Simulation summary

Within DFT-PBE, BaCaZr2O6 (space group P4/mmm) is found to have an energy relative to the Amm2 structure of 21.26 meV/atom.
wurtzite Si0.5Ge0.5 (biaxial ε∥ = -1.2%, (11-20) plane) was studied in DFT-PBEsol, where its lowest optical phonon at the zone centre (negative if imaginary) equals 59.12 cm⁻¹.
ReMoO6 (space group P4212) was studied in CHGNet 0.3.0 (machine-learned potential) (remark: doubtful), where its lowest optical phonon at the zone centre (negative if imaginary) equals -82.17 cm⁻¹.
Within WC, TiMoCo4 (space group R-3m) is found to have a net moment of 0.38 μB/atom.
ordered Si0.5Sn0.5 (space group P63mc) (+1% uniaxial deformation along [1-100]) was studied in DFT-PBEsol, where its volume equals 27.1 Å³/atom.
rutile-type ZrO2 (space group P42/mnm) was studied in rigid-ion Morse (force field), where its volume equals 12.8 Å³/atom. Experimentally, ZrO2 (P21/c) has a volume of 11.88 Å³/atom (diffraction).
Within hybrid DFT (HSE06), Sr2ZrTiO6 (space group P4/mmm) is found to have a computed smallest direct gap of 4.043 eV.
W3GeSi5 (space group Cm) was studied in SevenNet-l3i5 (machine-learned potential), where its volume equals 14.0 Å³/atom.